[hybrid DFT (HSE06)] Be₄P₂Te (space group I4̄m2): volume = 15.4 Å3/atom
[DFT (r2SCAN)] Na₂Zn₂AsP (space group Pmmn): volume = 20.8 Å3/atom
[r2SCAN+rVV10] NaLiBa4O2 (space group I422): volume = 42.2 Å3/atom
[r2SCAN+rVV10] K₂AuP (space group Cmcm): volume = 27.2 Å3/atom [experiment: volume = 27.90 Å³/atom (diffraction)]
[r2SCAN+rVV10] K2PtCl6-type thallium zirconium chloride: volume = 27.1 Å3/atom
[r2SCAN+rVV10] rock-salt YTe (space group Fm-3m): volume = 28.9 Å3/atom [experiment: volume = 28.57 Å³/atom (diffraction)]
[DFT (PBEsol)] SrHgSbH (space group P3̄m1): volume = 23.1 Å3/atom
[hybrid DFT (HSE06)] YSnSbO₆ (space group P321): volume = 12.7 Å3/atom
[DFT (r2SCAN)] LiCrSe₂ (space group Pnnm): volume = 17.7 Å3/atom
[r2SCAN+rVV10] gallium oxide (space group Cmc2₁): volume = 14.1 Å3/atom [experiment: Ga2O3 (C2/m): volume = 10.44 Å³/atom (273 K, diffraction)]
[DFT (r2SCAN)] NbReB₂ (space group Amm2): volume = 10.6 Å3/atom
[r2SCAN+rVV10] Na3Bi (space group Fm-3m): volume = 27.1 Å3/atom